Task: estimate the PET-OMAD-S+D3(BJ) (machine-learned potential) result for HfSiO4 (#65) (at 5 GPa).
Answer: average volume per atom 10 A^3/atom
In the lab, HfSiO4 (I41/amd) at ambient pressure shows a volume of 10.73 Å³/atom (diffraction).

Q: What does optB88-vdW give for HfTa3Si8 (#38)?
A: The average volume per atom is 16 A^3/atom.

Q: What does PET-OMat-S (machine-learned potential) give for SrMn2As2 (P-3m1) (-1% biaxial strain in the (0001) plane) (remark: not the ground state)?
A: The average volume per atom is 21 A^3/atom.

Task: estimate the GGA-PBEsol result for Pb2ZrTiO6 (#160) (+1.6% biaxial strain in the (0001) plane).
Answer: average volume per atom 14 A^3/atom

Q: What does GGA-PBE give for Ru2Co4NiPt (#10)?
A: The average volume per atom is 12 A^3/atom.

Q: What does GGA-PBEsol give for MgSnO3 (#155) (-2.4% uniaxial strain along [11-20])?
A: The average volume per atom is 11 A^3/atom.

Q: What does MACE-MPA-0 (machine-learned potential) give for Sn2S3Te (#46)?
A: The average volume per atom is 27 A^3/atom.

Q: What does GFN1-xTB (tight binding) give for YIn4N5 (#87) (-0.75% biaxial strain in the (001) plane)?
A: The average volume per atom is 7 A^3/atom.